DFT-LDA run on GaB3As3Sb (P3m1) finished: compression modulus = 111 GPa
HSE06 hybrid DFT run on CaCuO2 (No. 123), under uniaxial strain of +2% in the [100] direction, other dimensions fixed (remark: without LO-TO splitting) finished: top zone-centre optical mode = 589 1/cm [expt.: CaCuO2 (infinite-layer, P4/mmm): highest zone-centre phonon 573 cm⁻¹ (film, 300 K, infrared reflectivity)]
DFT (PBEsol) run on ZrRu6Si4 (P-6m2) finished: density of electronic states g(E) within roughly 0.4 eV on either side of the Fermi level = 0.855 states/eV per atom, G_VRH = 95.03 GPa, Hill-averaged Young's modulus = 252.8 GPa, C11 = 362.2 GPa, C12 = 184.7 GPa, C13 = 202.0 GPa
MACE-MPA-0 (machine-learned potential) run on Cu7Co (No. 225), lattice fixed to that of Rh7Co (remark: without LO-TO splitting) finished: top zone-centre optical mode = 161 1/cm
HSEsol run on BaPd2Pt2Ag (No. 44) finished: computed energy band gap = 0.00 eV
DFT (PBEsol) run on MgYCu2 (P63/mmc) finished: density of electronic states g(E) within roughly 0.2 eV on either side of the Fermi level = 0.758 states/eV per atom, G_VRH = 32.77 GPa, Hill-averaged Young's modulus = 86.24 GPa, C11 = 116.7 GPa, C12 = 58.96 GPa, C13 = 55.71 GPa
DD-RSH-CAM run on RbLiCdO2 (No. 156) finished: computed energy band gap = 3.86 eV
r2SCAN meta-GGA run on Mg2Pb2SSe3 (P3m1) finished: V/N = 31.1 A^3/atom
LDA+U run on CsNaZnS2 (No. 119) (remark: without LO-TO splitting) finished: top zone-centre optical mode = 360 1/cm
SCAN+rVV10 run on HfPbSe3Te (No. 156), +2.4% equibiaxial strain in (0001) finished: density of electronic states g(E) within roughly 0.2 eV on either side of the Fermi level = 0.201 states/eV per atom
optB88-vdW run on HfS2 (Fd-3m) finished: computed lowest direct band-gap energy E_dir = 0.602 eV
rSCAN run on CsRbLi2I4 (No. 44) finished: computed energy band gap = 4.25 eV
HSE06 hybrid DFT run on GaAl3N4 (No. 38), under uniaxial strain of +2% in the [100] direction, other dimensions fixed finished: computed lowest direct band-gap energy E_dir = 4.486 eV [expt.: Al0.75Ga0.25N (alloy, wurtzite, P63mc): band gap 5.25 eV (film, 300 K, deep-UV photoluminescence)]
HSE06 hybrid DFT run on Ba2VO4 (No. 139) finished: G_VRH = 53.08 GPa, Hill-averaged Young's modulus = 135.1 GPa, C11 = 193.3 GPa, C12 = 60.20 GPa, C13 = 58.95 GPa, C33 = 152.8 GPa
r2SCAN meta-GGA run on Hf3TaO (Pm-3m) finished: density of electronic states g(E) within roughly 0.2 eV on either side of the Fermi level = 0.434 states/eV per atom
DFT (PBEsol) run on Mg2NiN2 (No. 12), +3% equibiaxial strain in (001), other strain components zero finished: density of electronic states g(E) within roughly 0.2 eV on either side of the Fermi level = 0.229 states/eV per atom, energy relative to the unstrained structure = 17.13 meV atom⁻¹, average in-plane normal stress (+ tensile, − compressive) = 7.250 GPa
r2SCAN meta-GGA run on Sc2CuGa3 (No. 156) finished: c-axis resistivity–mean free path product = 91.19 10⁻¹⁶ Ω m²
SevenNet-0+D3(BJ) (machine-learned potential) run on SrAcAlO4 (No. 107) finished: C44 = 68.25 GPa, polycrystalline Poisson's ratio ν (Hill average) = 0.288, longitudinal sound velocity v_l (polycrystalline) = 5.752 km s⁻¹, transverse elastic wave velocity in the polycrystal = 3.139 km s⁻¹, θ_D from elastic constants = 442.7 K
r2SCAN meta-GGA run on SrAlAuS3 (No. 63) (remark: without LO-TO splitting) finished: top zone-centre optical mode = 403 1/cm
PET-OMat-S (machine-learned potential) run on Al2In2PAsSb2 (No. 42), -1% [100] uniaxial strain finished: V/N = 28.7 A^3/atom
TASK run on BeZnTe2 (No. 160), +1.2% equibiaxial strain in (0001) finished: computed energy band gap = 3.02 eV
r2SCAN+D3(BJ) run on P2Se (No. 11), +1.5% equibiaxial strain in (001) finished: maximum first-shell Se–neighbour separation r_max = 2.325 angstrom, out-of-plane strain ε_⊥ for the (001) orientation = -0.704 %
DFT (PBEsol) run on CuAl2 (No. 63) finished: resistivity ρ at 300 K = 5.7 micro-ohm cm [expt.: CuAl2 (I4/mcm): resistivity 6.5 μΩ cm (295 K)]
SOGGA run on TiPdRhGa (No. 119) finished: ΔH_f = -0.81 eV atom⁻¹
r2SCAN meta-GGA run on LiCo2IO6 (No. 146) finished: ΔH_f = -1.02 eV atom⁻¹
rev-vdW-DF2 run on NbTeSe4 (C2/c) finished: density of electronic states g(E) within roughly 0.4 eV on either side of the Fermi level = 0.527 states/eV per atom, highest zone-center phonon frequency of the computed cell = 258.4 1/cm
B3LYP run on MgCN2 (P63/mmc), -3.6% uniaxial strain along [1-100] finished: computed lowest direct band-gap energy E_dir = 5.629 eV
BEEF-vdW run on CaMgBi (I4/mmm) finished: lowest optical phonon frequency at Γ (imaginary shown as negative) = 54.19 1/cm
DFT (PBEsol) run on AlZn3 (No. 166), +3% equibiaxial strain in (0001) finished: lowest optical phonon frequency at Γ (imaginary shown as negative) = 79.65 1/cm
DFT (PBEsol) run on Pr2Fe3CuB4 (No. 21) finished: longitudinal sound velocity v_l (polycrystalline) = 5.436 km s⁻¹, transverse elastic wave velocity in the polycrystal = 3.257 km s⁻¹, θ_D from elastic constants = 466.2 K
DFT (PBEsol) run on HfTi2 (P-62m) finished: V/N = 18.4 A^3/atom
HSE06 hybrid DFT run on YScIn2N4 (No. 123), +3.6% equibiaxial strain in (001) finished: computed energy band gap = 0.44 eV